tetragonal Cs2Sr2PAs (space group P4mm, #99), silicon on the arsenic site (Si_{As}), 25% Si
functional: TPSS
net spin magnetisation per cell: 1 μ_B

tetragonal Sc2HfIn3 (101) surface (space group P4/mmm, #123), 12.2 Å film
functional: r2SCAN meta-GGA
surface energy γ: 1.34 J/m²

YFeAl4 (space group Pmma)
functional: DFT (PBEsol)
mean atomic volume: 16.8 Å³/atom

Pd2In3, (100)-oriented film, about 11 Å thick
functional: r2SCAN meta-GGA
remark: doubtful
electronic density of states near the Fermi level (within about 0.2 eV): 0.412 states/eV per atom

rhombohedral Mn2Pd4SnSb (space group R-3m, #166), bismuth on the antimony site (Bi_{Sb}), 1 in 4
functional: DFT (PBEsol)
ΔE_sub: 0.65 eV

BaSrCu2Ge6 (space group Amm2)
functional: r2SCAN meta-GGA
D_calc: 6.357 g/cm^3
average nearest-neighbor distance: 2.672 Å
a-axis lattice constant: 6.365 Å
lattice parameter b: 6.403 Å
unit-cell edge length c: 10.10 Å
average distance from Sr to its 18 nearest neighbors: 3.449 Å

Ge3Si13 (space group C2), neutral Ge vacancy (site 2 of 2), 48-atom cell, Ge-rich
functional: HSE06 hybrid DFT
remark: doubtful: it includes the strain energy of another functional's geometry
formation energy E_f: 4.11 eV

monoclinic SnGa4S7 (space group Pc, #7)
functional: HSE06 hybrid DFT
calculated widest DOS gap near the Fermi level EF: 3.288 eV
calculated energy gap between occupied and unoccupied states: 3.288 eV
experiment: band gap 3.1 eV

trigonal UBi2O6 (11-20) surface (space group P-3m1, #164), 7.7 Å film
functional: SOGGA
remark: doubtful: it includes the strain energy of another functional's geometry
surface energy γ: 0.62 J/m²

tetragonal Pd9Au2Zn (space group P4/mmm, #123), cobalt on the palladium site (Co_{Pd}) (site 1 of 4), 1 in 18
functional: r2SCAN meta-GGA
a-axis lattice constant: 3.958 Å
unit-cell edge length c: 11.55 Å
average distance from the dopant site to its 12 nearest neighbors: 2.683 Å
relative change in volume per atom: -0.737 %

monoclinic HfTi3O8 (space group Cm, #8), neutral oxygen vacancy defect (Vac_{O}) (site 5 of 8), 36-atom cell, from the pure elements
functional: DFT (PBEsol)
formation energy E_f: 5.88 eV

monoclinic MgY2F8 (001) surface (space group C2/m, #12), 12.9 Å film
functional: r2SCAN meta-GGA
surface energy γ: 0.80 J/m²

BaTa2O6 (space group P4/mmm), neutral O vacancy (2-fold site), 36-atom cell
functional: r2SCAN meta-GGA
remark: doubtful: the moment doesn't fit the electron count, so bands are partly filled on this k-mesh
net spin magnetisation per cell: 1.412 μ_B
maximum site-projected spin moment: 0.110 μ_B

tetragonal CaMg8 (space group I4/mmm, #139), zinc on the magnesium site (Zn_{Mg}) (next to 1 Ca and 11 Mg), 1 in 24
functional: HSE06 hybrid DFT
electronic density of states near the Fermi level (within about 0.4 eV): 0.410 states/eV per atom

rhombohedral Ga3Al5P8 (space group R3m, #160), neutral gallium vacancy defect (Vac_{Ga}) (site 1 of 3), 48-atom cell, from the pure elements
functional: WC
remark: doubtful: it includes the strain energy of another functional's geometry
formation energy E_f: 4.44 eV

monoclinic Cu2HgSnSSe3 (space group Cm, #8), bismuth on the selenium site (Bi_{Se}) (site 1 of 2), 1 in 12
functional: r²SCAN+rVV10
calculated energy gap between occupied and unoccupied states: 0.000 eV